First-principles data

We ran GGA-PBEsol on Co1 Pt3 (P4/mmm) and found that its bulk modulus K is 270 GPa.
When the Cu1 Rh3 Sc4 (1 1 0) surface (P4/mmm) (slab thickness = 4.5 Å) is calculated with GGA-PBEsol, the surface energy σ is 1.5 J/m².
We ran SOGGA on Cu2 Zn10 Zr1 (P1̄) and found that its average DOS within approximately ±0.4 eV of the Fermi level is 0.289 states/eV per atom.
We ran EAM (force field) on the Mo1 W2 (0 0 1) surface (Cmcm) (slab thickness = 6.7 Å) and found that its surface energy σ is 2.4 J/m².
We ran r²SCAN on the (11-20) surface of MgScAu2Si2 (P-6m2) (4.2 Å film) and found that its calculated band gap E_g is 0.0 eV.
We ran r2SCAN+D3(BJ)+SOC on the Au1 Hf1 Zn4 (112̄0) surface (P6/mmm) (slab thickness = 8.6 Å) and found that its work function Φ is 4.3 eV.
We ran DD-r2SCANH on K2SBrCl5 (I4mm) and found that its calculated band gap E_g is 3.6 eV.
When an iodine substitutional on tellurium (I(Te)) (next to 2 Mg and 2 Zn) in Mg1 S1 Te3 Zn3 (Pm) (substitution level 1/12) is calculated with HSE06 (remark: doubtful: the k-mesh, or the interpolation on it, may be too coarse), the calculated widest DOS gap near the Fermi level E_F is 1.296 eV.
We ran HSE06 on Cs1 F6 Hg1 Sc1 (P312) (remark: doubtful) and found that its c is 6.274 angstrom.
We ran HSE06 on Ag1 Au4 In4 Ni7 (P4̄3m) (remark: doubtful: it includes the strain energy of another functional's geometry) and found that its formation energy per atom is -0.1 eV atom⁻¹.
When C1 Ge3 Si5 Sn3 (Cm) is calculated with MS-PBEl, the calculated band gap E_g is 0.0 eV.
When MgHgS2 (I-42d) is calculated with r²SCAN, the lattice constant a is 5.773 angstrom and the c is 11.63 angstrom.
When a (110) slab of Al1 N1 Zr3 (thickness ≈ 10 Å) is calculated with HISS, the average DOS within approximately ±0.2 eV of the Fermi level is 0.536 states/eV per atom.
When a tellurium substitutional on iodine (Te(I)) (5-fold site) in CsCaI₃ (caesium calcium iodide) (Cmcm) (substitution level 1/18) is calculated with DD-RSH-CAM, the calculated E_gap (HOMO-LUMO) is 3.045 eV, the total magnetic moment per cell is 1 μB and the largest atomic spin magnetic moment is 0.603 μB.
We ran GGA-PBEsol on the Hf2 N1 Zr1 (1 0 0) surface (Cmmm) (slab thickness = 9.6 Å) and found that its average DOS within approximately ±0.2 eV of the Fermi level is 0.796 states/eV per atom.
We ran evGW0@PBEsol on a copper substitutional on silver (Cu(Ag)) in AgAlO₂ (silver aluminium oxide) (P6₃/mmc) (substitution level 1/8) and found that its calculated widest DOS gap near the Fermi level E_F is 2.574 eV and its calculated E_gap (HOMO-LUMO) is 2.574 eV. Experiment gives undoped AgAlO2 (Pna21) a band gap of 2.95 eV (powder).